When RuS2 (Pa-3) is measured, the band gap is 1.4 eV (laurite, approximate value). At the DD-RSH-CAM with spin-orbit coupling level, pyrite-type ruthenium disulfide (structure from r2SCAN relaxation) shows a theoretical energy band gap of 1.6 eV.

As measured, Bi7O5F11 (C2) has a band gap of 4.05 eV (UV-vis diffuse reflectance). According to r²SCANh, Bi7O5F11 [C2] (on the r2SCAN structure) has a theoretical energy band gap of 5.3 eV.

According to RPBE, phenakite-type lithium molybdate has a theoretical energy band gap of 4.4 eV.

In the lab, Ba3V2O8 (R-3m) shows an optical gap of 4.0 eV (rhombohedral, fundamental absorption boundary, optical absorption). At the r2SCAN meta-GGA level, barium orthovanadate [R3̄m, #166] shows a theoretical energy band gap of 4.1 eV.

In experiments on PbBiO2Cl (Cmcm), the optical gap is 2.45 eV (at an unstated temperature, by diffuse reflectance, on a powder). According to HISS, perite PbBiO₂Cl (structure from r2SCAN relaxation) has a theoretical energy band gap of 3.5 eV.

At the r²SCAN+D3 level, sodium lutetium sulfide [R3̄m, #166] shows a theoretical energy band gap of 2.6 eV.

At the HSEsol level, antifluorite sodium selenide shows a theoretical energy band gap of 2.9 eV.

At the HSE06 hybrid DFT level, Li2WO3(TeO3) [P21/c] (on the r2SCAN structure) shows a theoretical energy band gap of 4.9 eV.

Experiment gives LaGaO3 (Pnma) a band gap of 4.4 eV. According to QSGW, orthorhombic lanthanum gallate (structure from r2SCAN relaxation) has a theoretical energy band gap of 7.1 eV.

When Tl2SnS3 (C2/m) is measured, the band gap is 1.44 eV (indirect). At the HSE06+D3 level, Tl₂SnS₃ [C2/m, #12] shows a theoretical energy band gap of 1.3 eV.

According to DD-r²SCANH with spin-orbit coupling, scheelite-type strontium molybdate (structure from r2SCAN relaxation) has a theoretical energy band gap of 6.7 eV.

In experiments on ZnGeAs2 (I-42d), the band gap is 1.15 eV (chalcopyrite, at Γ). At the r2SCAN meta-GGA level, chalcopyrite zinc germanium arsenide shows a theoretical energy band gap of 0.6 eV.

Measurements on CuFeO2 (R-3m) find an optical gap of 1.47 eV (at an unstated temperature). According to r²SCAN+U, delafossite CuFeO2 [R-3m] has a theoretical energy band gap of 0.9 eV.

As measured, Cs2ZnGe3Te8 (P212121) has a band gap of 1.07 eV (orthorhombic). At the HLE17 level, Cs₂ZnGe₃Te₈ [P2₁2₁2₁, #19] (based on the r²SCAN-rVV10 crystal structure) shows a theoretical energy band gap of 0.8 eV.

As measured, Bi12SiO20 (I23) has a band gap of 3.4 eV (80 K, photocurrent excitation). According to vdW-DF2, sillenite-type bismuth silicon oxide has a theoretical energy band gap of 2.3 eV.

According to QSGW, cubic spinel cadmium indate (structure from r2SCAN relaxation) has a theoretical energy band gap of 4.1 eV.

Experimentally, Bi12GeO20 (I23) has a band gap of 3.25 eV (optical). At the revTPSS level, Bi12GeO20 [I23] shows a theoretical energy band gap of 2.5 eV.

At the B3LYP level, ferberite (iron tungstate) shows a theoretical energy band gap of 2.7 eV.

At the rVV10 level, sodium peroxide [P6̄2m, #189] shows a theoretical energy band gap of 1.6 eV.

At the HSE06+D3 level, GdCOB [Cm, #8] shows a theoretical energy band gap of 6.3 eV.

In experiments on AlH3 (R-3c), the optical gap is 3.72 eV (powder, UV-vis diffuse reflectance absorption edge). At the HSE06 hybrid DFT level, AlH3 [R-3c] shows a theoretical energy band gap of 3.5 eV.

Measurements on CsGeI3 (R3m) find a band gap of 1.6 eV. According to HSE06 hybrid DFT, rhombohedral cesium germanium iodide has a theoretical energy band gap of 1.5 eV.

Measurements on BN (F-43m) find a band gap of 6.4 eV (zincblende, 300 K, indirect). According to SCAN, BN [F-43m] has a theoretical energy band gap of 5.0 eV.

In experiments on Fe2GeO4 (Fd-3m), the optical gap is 2.3 eV (spinel, single crystal, approximate, optical absorption edge). At the HSEsol level, iron orthogermanate [Fd3̄m, #227] shows a theoretical energy band gap of 2.0 eV.

In experiments on SbSI (Pnma), the band gap is 1.89 eV (paraelectric orthorhombic Pnma, single crystal, 300 K, optical absorption spectroscopy). At the HSE06 hybrid DFT level, paraelectric antimony sulfoiodide [Pnma, #62] (based on the r²SCAN-rVV10 crystal structure) shows a theoretical energy band gap of 2.2 eV.

According to HSE06+D3, orthorhombic yttrium fluoride [Pnma, #62] has a theoretical energy band gap of 10.3 eV.

Experimentally, LiEuPSe4 (Ama2) has an optical gap of 2.0 eV (at an unstated temperature). According to HSE06+D3, LiEuPSe₄ [Ama2, #40] has a theoretical energy band gap of 1.4 eV.

At the HSE06 hybrid DFT level, RbBa2P5O15 [Pc] (on the r2SCAN structure) shows a theoretical energy band gap of 7.1 eV.

At the DFT (PBE) level, TlAsSe₂ [P2₁/c, #14] shows a theoretical energy band gap of 1.2 eV.

Measurements on CuAlSe2 (I-42d) find a band gap of 2.7 eV (chalcopyrite, direct). At the LAK level, chalcopyrite copper aluminum diselenide (structure from r2SCAN relaxation) shows a theoretical energy band gap of 1.9 eV.

In the lab, SiP2 (phase not stated) shows a band gap of 2.0 eV. At the HSE06 hybrid DFT level, pyrite-type silicon diphosphide [Pa3̄, #205] shows a theoretical energy band gap of 0.0 eV.

In the lab, ZrSiO4 (I41/amd) shows a band gap of 7.1 eV (estimate from synchrotron-excited luminescence spectra). At the DD-r²SCANH with spin-orbit coupling level, zirconium silicate [I4₁/amd, #141] (structure from r2SCAN relaxation) shows a theoretical energy band gap of 7.7 eV.